Computed values

calcium lanthanum platinum silicide (CaLa₃Pt₂Si₂) [P1̄] by PBEsol => formation energy -0.87 eV/atom
ordered Hg₀.₅Cd₀.₅S₀.₇₅Te₀.₂₅ [Cm], in the unit cell of Hg₂Zn₂S₃Te by r²SCAN (remark: doubtful: the cells may differ in a second way, such as a distortion that only some of them made, so their differences needn't come from the stated change) => calculated band gap 0.21 eV
Ti4AuC2As [P-6m2], +1.5% uniaxial strain along [11-20] by PET-OMat-S (machine-learned potential) => energy relative to the unstrained cell 1.476 meV/atom, uniaxial stress, positive in tension 2.391 GPa
Ir8Te5S7 [P1], +1.2% biaxial strain in the (001) plane by PBEsol => volume 18.7 Å³/atom
vanadium niobium tantalum oxide (VNbTaO₆) [P4₂nm] by r²SCAN (remark: not the ground state) => net magnetic moment 0.33 μB/atom
tantalum oxide (TaO₂) [R3̄m] by r²SCAN+D3(BJ) => formation energy -2.47 eV/atom
ScSbS [P4/nmm], +1.5% uniaxial strain along [001] by PBEsol => volume 21.3 Å³/atom
Au2AlBSe4 [I-4], on the lattice of Ag2AlBSe4 by r²SCAN => mean electron effective mass 0.09 m_e
MgV2O6 [P-31m] by SevenNet-l3i5 (machine-learned potential) => volume 10.7 Å³/atom; vs measured: MgV2O6 (C2/m): volume = 11.28 Å³/atom (diffraction)
IrTl₂SbO₈ [Cmmm] by MACE-MPA-0 (machine-learned potential) => volume 13.7 Å³/atom
lead telluride (PbTe₃) [P4/nmm] by LDA => density of states within about 0.2 eV of the Fermi level 0.512 states/eV per atom
lead aluminum oxide (Pb₂Al₂O₅) [Immm] by SevenNet-l3i5 (machine-learned potential) => volume 21.3 Å³/atom
PbGe2SSe2 [Imm2], at 2 GPa by r²SCANh => calculated smallest direct gap 0.604 eV, median energy of the optical transitions 3.009 eV
Y4H11F [Cm], on the lattice of La4H11F by r²SCAN (remark: doubtful: a control may not isolate what it is meant to, or may not be quite as described) => calculated smallest direct gap 1.782 eV
Y₃Te₂S₂ [C2/m] by PBEsol => lattice constant a 14.71 Å, lattice constant b 4.130 Å, lattice constant c 6.985 Å, density 4.867 g/cm³, mean distance to the nearest neighbour 2.787 Å, β of the conventional cell 109.5 °
TiPd₂Ag₄ intermetallic [C2/m], uniaxial strain ε = -1% along [010] by EAM (force field) (remark: doubtful: it relaxed to a cell whose proportions differ from the given one's by over 8%) => energy relative to the unstrained cell 0.241 meV/atom, uniaxial stress, positive in tension -0.459 GPa
K₃MgZn₂P₃O₁₂ [C2], in the unit cell of K₃MgZn₂As₃O₁₂ by HSE06 => calculated smallest direct gap 5.865 eV
TaW₂Ti₄Cr₂ intermetallic [C2/m] by r²SCAN => formation energy 0.13 eV/atom
Y₂WMoGe₂C [Cm], uniaxial strain ε = +1.5% along [001] by PBEsol => volume 17.8 Å³/atom
PdIrNi2Ge2 [P-6m2] by r²SCAN => formation energy -0.15 eV/atom
NbAu intermetallic [Pnma] by HSE06 => volume 17.6 Å³/atom
MgTlO₆Cl [P312] by SCAN => density of states within about 0.2 eV of the Fermi level 0.453 states/eV per atom
MgIr2Ge2 [Pmmn] by PET-MAD-S 1.6 (machine-learned potential) => formation energy -0.36 eV/atom
Ta₅W₃ intermetallic [P4/mmm] by SevenNet-l3i5 (machine-learned potential) => volume 17.4 Å³/atom